Calculated properties

compound  symmetry  observed  functional  remark  theoretical E_gap [eV]
Sr4InBi  Pmmn  -  HSE  -  0.00
Br12 Ca3 Cs4 In1  Im-3m  -  HSE  -  0.77
spinel Y2CdS4  -  -  HSE  -  2.10
Na2WO4 (sodium tungstate)  Fd-3m  -  GW (G0W0 from r2SCAN)  -  7.87
Dy2 S5 Sn1  Pbam  -  HSE  4f levels left out  0.97
Mg1 Na2 Sn1  P6_3/mmc  -  HSE  -  0.27
Hf6CO  C2/m  -  r²SCAN  -  0.00
rutile GeO2  P42/mnm  band gap = 4.68 eV (rutile, 10 K, optical absorption)  GW (G0W0 from r2SCAN)  -  4.40
Bi3 Mn1 Se6  R3  -  HSE  -  0.00
Ra2CaWO6  Fm-3m  -  HSE  -  4.27
Ca1 Ni1 Si1  C2/m  -  HSE  -  0.00
Al1 Cr1 Mn1 Ti1  F-43m  -  r²SCAN  -  0.00
Al1 O8 Rb1 Ti3  Cm  -  HSE  -  4.26
Cl2 Re3 Se4 Tl1  P-1  -  HSE  -  2.19
Ba2 Cr1 Se6 Ta1  C2/m  -  HSE  -  1.14
Cu1 Ni3 S8 Sn2  Imm2  -  HSE  -  0.00
NiIn2PuO8  C2/m  -  HSE  -  1.76
La20Cr8C12Te7  Fm-3m  -  HSE  -  0.00
Tl2SeBr2Cl4  I4/mmm  -  HSE  -  2.58
Ca1 Hg1 Na2 Sb2  Pmc2_1  -  HSE  -  0.42
Au2 Ca3 La2  C2/m  -  r²SCAN  -  0.00
P4 Pd4 Ti2 Zr1  Pm  -  HSE  -  0.00
Ba3 Lu2 O5 Te1  P4/mmm  -  HSE  -  3.00
Au1 Gd1 Ge1  P6_3mc  -  HSE  -  0.00